Calculated properties

Q: What does r2SCAN+rVV10, from the Fermi surface give for K5Bi2As2 (C2/m)?
A: The mean plasma frequency is 1.18 eV.

Task: estimate the r2SCAN, from the Fermi surface result for InPd4Ge (Pmc21).
Answer: mean plasma frequency 3.52 eV

Task: estimate the r2SCAN, from the Fermi surface result for YAu3 (Pmmn).
Answer: mean plasma frequency 4.71 eV

Task: estimate the r2SCAN, from the Fermi surface result for CuNbZr (P4/nmm).
Answer: mean plasma frequency 5.09 eV

Task: estimate the r2SCAN, from the Fermi surface result for AuCd-type IrMo.
Answer: mean plasma frequency 6.85 eV

Q: What does r2SCAN, from the Fermi surface give for BiPd2Po (P-6m2)?
A: The mean plasma frequency is 5.77 eV.

Q: What does r2SCAN, from the Fermi surface give for Cs4BaI5 (I4/m)?
A: The mean plasma frequency is 1.73 eV.

Q: What does r2SCAN, from the Fermi surface give for Mo4Nb (R-3m)?
A: The mean plasma frequency is 7.33 eV.

Task: estimate the r2SCAN, from the Fermi surface result for Pd4Ge (P-421c).
Answer: mean plasma frequency 3.53 eV

Q: What does r2SCAN, from the Fermi surface give for AuSb (P63/mmc)?
A: The mean plasma frequency is 8.00 eV.

Task: estimate the r2SCAN, from the Fermi surface result for MnP-type NiSi (Pnma).
Answer: mean plasma frequency 5.41 eV
Measurements on NiSi (Pnma) find a plasma energy of 3.8 eV (Drude fit to optical constants).

Task: estimate the r2SCAN, from the Fermi surface result for Rh4CsSb12 (Im-3).
Answer: mean plasma frequency 1.69 eV

Q: What does r2SCAN+rVV10, from the Fermi surface give for Sn3BiTe4 (R-3m)?
A: The mean plasma frequency is 4.56 eV.

Task: estimate the r2SCAN+rVV10, from the Fermi surface result for Bi2Rb5Sb2 (C2/m).
Answer: mean plasma frequency 1.07 eV

Q: What does r2SCAN+rVV10, from the Fermi surface give for Bi2Ge3S6 (R3m)?
A: The mean plasma frequency is 1.34 eV.

Task: estimate the r2SCAN, from the Fermi surface result for Mg2Ni3Zn (P63/mmc).
Answer: mean plasma frequency 4.18 eV

Q: What does r2SCAN, from the Fermi surface give for B2 ScCu (Pm-3m)?
A: The mean plasma frequency is 5.60 eV.

Task: estimate the r2SCAN, from the Fermi surface result for Ni3Sc2 (Cmce).
Answer: mean plasma frequency 2.63 eV

Q: What does r2SCAN, from the Fermi surface give for ZnCu4Ni3 (P4mm)?
A: The mean plasma frequency is 4.90 eV.

Task: estimate the r2SCAN, from the Fermi surface result for Sr4Hg3Tl (I4/mmm).
Answer: mean plasma frequency 4.25 eV

Q: What does r2SCAN, from the Fermi surface give for Ga3Sr2 (Cmcm)?
A: The mean plasma frequency is 2.77 eV.

Task: estimate the r2SCAN+rVV10, from the Fermi surface result for Sc3S2 (R-3m).
Answer: mean plasma frequency 2.63 eV

Q: What does r2SCAN, from the Fermi surface give for Rh2Ge (Pnma)?
A: The mean plasma frequency is 2.94 eV.

Q: What does r2SCAN, from the Fermi surface give for Ga3Mg3Li (Cmcm)?
A: The mean plasma frequency is 5.50 eV.